CsNaSnF6 (Pbcn): theory against experiment

Volume: measured: 17.40 Å³/atom (diffraction) | calculated: r2SCAN 17.18 Å³/atom